Calculated properties

HSE06@PBE run on pyrargyrite silver orthothioantimonite, -0.8% biaxial strain in the (0001) plane finished: calculated E_g^dir = 1.785 eV
PBE run on zinc-blende cadmium(II) telluride, +2% biaxial strain in the (111) plane finished: calculated E_g^dir = 0.435 eV [measured: unstrained CdTe (cubic, F-43m): band gap 1.45 eV]
PBE0 run on ordered Sn₀.₂₅Ge₀.₇₅Se (#6), +3% biaxial strain in the (001) plane, other dimensions held finished: calculated E_g^dir = 2.041 eV
HSE06@PBE run on CsAu (Pm-3m) finished: calculated E_g^dir = 1.569 eV
TPSS run on zinc-blende AlAs (F-43m) finished: calculated E_g^dir = 2.167 eV [measured: smallest direct gap 2.95 eV (zincblende, 300 K)]
HSE06 run on beta-TaNO finished: calculated E_g^dir = 3.331 eV [measured: smallest direct gap 2.67 eV (powder, optical)]
GW (G₀W₀@PBE) run on BaPbTi₂O₆ (#225) finished: calculated E_g^dir = 3.177 eV
HSEsol run on PbSi₇C₈ (#156), +1.5% uniaxial strain along [0001] finished: calculated E_g^dir = 1.516 eV
PBE0 run on MgCd₂ZnO₄ (#156) finished: calculated E_g^dir = 2.228 eV
PBEsol run on ordered Hf₀.₂₅Ti₀.₇₅O₂ (#65), -0.75% uniaxial strain along [010] finished: calculated E_g^dir = 2.074 eV
HSE06@PBE run on PHF₂ (#19), -0.75% biaxial strain in the (001) plane finished: calculated E_g^dir = 4.202 eV
r²SCAN run on Li2TaNbO6 (R3) finished: calculated E_g^dir = 3.982 eV
MS2 run on ordered Si₀.₅Ge₀.₂₅Sn₀.₂₅ (#160) finished: calculated E_g^dir = 0.565 eV
HSE06 run on InBNP (#156) finished: calculated E_g^dir = 0.624 eV
HSE06@PBE run on GeSi5 (P3m1) finished: calculated E_g^dir = 2.127 eV
GW (G₀W₀@PBE) run on CdZnS2 (P3m1) finished: calculated E_g^dir = 2.272 eV